Compound; Space group; Case; Theory; Remark; Result; observed
Be3MnAu3Ag; R3; -; PBEsol; -; volume 13.4 Å^3/atom; -
TaP; P-6m2; in the MoP lattice; PW91; -; computed E_gap 0.00 eV; unstrained TaP (I41md): band gap = 0 eV (metallic, no gap)
Mn6PbGe; P4/mmm; -; PBE; not the ground state; ΔEf 0.23 eV atom⁻¹; -
CdSn3O4; P4mm; -; LDA; doubtful: it includes the strain energy of another functional's geometry; ΔEf -1.17 eV atom⁻¹; -
ZnN4H8Br2; C2/m; (001) biaxial strain, ε = +1%; PET-MAD-S 1.6 (machine-learned potential); -; volume 10.6 Å^3/atom; -
ThSn2O6; P-31m; -; PBEsol; -; CBM effective mass 0.45 m_e; -
Ca2Fe5B4; Fmmm; -; PBE; -; magnetization M 0.52 μB/atom; -
ScTaO4; Pc; (010) biaxial strain, ε = +2%; SevenNet-0 (machine-learned potential); -; volume 11.5 Å^3/atom; -
AlSn; C2/m; -; PBE; -; near-Fermi-level density of states (DOS, window half-width ≈ 0.2 eV) 0.537 states/eV per atom; -
ordered In0.5Ga1.5O3; Cm; (010) biaxial strain, ε = +0.5%; HSE06@PBE; -; computed Eg^dir 3.437 eV; In0.5Ga1.5O3 (alloy, monoclinic beta-Ga2O3 type (dominant), C2/m): band gap = 4.55 eV (film)
PbTiO2S; P4/mmm; -; r2SCAN; -; computed Eg^dir 0.406 eV; -
Ni3Cu3Sn2; Pm; -; MACE-MPA-0 (machine-learned potential); without LO-TO splitting; highest phonon wavenumber at q = 0 (without LO–TO splitting) 214 1/cm; -
ordered Ti0.5Hf0.5O2; F-43m; under biaxial strain of +1% in the (001) plane, other dimensions fixed; LDA; -; computed E_gap 3.96 eV; Ti0.5Hf0.5O2 (orthorhombic, Pbcn): optical gap = 3.42 eV (film, as deposited, indirect allowed transition, XPS Hf:Ti 0.48:0.52, optical absorption)
pyrite-type SnO2; -; at p = 8 GPa; PBE; -; volume 11.1 Å^3/atom; SnO2 (P42/mnm) at ambient pressure: volume = 11.97 Å³/atom (diffraction)
Sr2PbTi3O9; P4/mmm; at p = 8 GPa; PBE; -; computed Eg^dir 2.163 eV; -
NiCu; Pm-3m; -; MEAM (force field); -; relative energy vs. the P-6m2 polymorph 126.1 meV atom⁻¹; -
Fe2Co2PtNi; P4mm; +2.4% biaxial strain in the (001) plane; EAM (force field); -; "E_strain 6.676 meV atom⁻¹; average of the two in-plane principal stresses (tension taken as positive) 3.883 GPa"; -
Pt2Pd; P-3m1; -; PBE; -; "unit-cell parameter a 2.791 Å; unit-cell parameter c 6.878 Å; mass density 17.77 g/cc; mean nearest-neighbour (NN) spacing 2.790 Å"; -
ordered GaTe0.25Se0.5S0.25; P3m1; -; LDA; -; CBM effective mass 0.11 m_e; -
TiVSi4; P2/c; -; r2SCAN; -; "minimum first-shell distance around Ti 2.533 Å; distance from Ti to its farthest first-shell neighbor 2.743 Å"; -
ordered In0.5Ga0.5Sb0.25P0.75; Cmm2; +5.4% shear, axes [100] and [010]; PBE+D3; -; computed E_gap 0.00 eV; -
mazorite (Ba3P2O8); -; -; MACE-MPA-0 (machine-learned potential); -; volume 15.2 Å^3/atom; volume = 14.54 Å³/atom (diffraction)
ordered PtPdGe0.5Si0.5; Cm; under uniaxial strain of +1.2% in the [010] direction; r2SCAN; -; volume 16.0 Å^3/atom; -
HfTaNb2N4; P2/m; at p = 7.5 GPa; revTPSS; -; near-Fermi-level density of states (DOS, window half-width ≈ 0.2 eV) 0.382 states/eV per atom; -
FeAu2Ni4; R-3m; -; EAM (force field); -; volume 13.0 Å^3/atom; -
Mg4Ag3Au; Im-3m; (001) biaxial strain, ε = -0.75%; EAM (force field); -; "E_strain -0.145 meV atom⁻¹; average of the two in-plane principal stresses (tension taken as positive) 0.167 GPa"; -
CsKMgSe2; P-4m2; at p = 4.5 GPa; GLLB-SC; -; CBM effective mass 0.48 m_e; -
LuF3; P-3m1; at p = 8 GPa; HSE06@PBE; -; computed Eg^dir 10.29 eV; -
HfZrS4; -; sheet, +1% biaxial strain in its plane; PBEsol; -; "mean nearest-neighbour (NN) spacing 2.543 Å; separation of the outermost nuclei along the surface normal 2.873 Å; minimum first-shell distance around S 2.537 Å; distance from S to its farthest first-shell neighbor 2.558 Å"; -
CrSnO4; P21/c; -; PBE+U; -; magnetization M 0.00 μB/atom; -
HfTi3C2N2; Pmm2; +1.5% uniaxial strain along [010]; r2SCAN; -; near-Fermi-level density of states (DOS, window half-width ≈ 0.2 eV) 0.269 states/eV per atom; -
W2Mo5; C2/m; at p = 5 GPa; r2SCAN; -; "unit-cell parameter a 9.443 Å; unit cell dimension b 4.437 Å; unit-cell parameter c 5.209 Å; mass density 12.96 g/cc; mean nearest-neighbour (NN) spacing 2.717 Å; minimum first-shell distance around W 2.717 Å"; -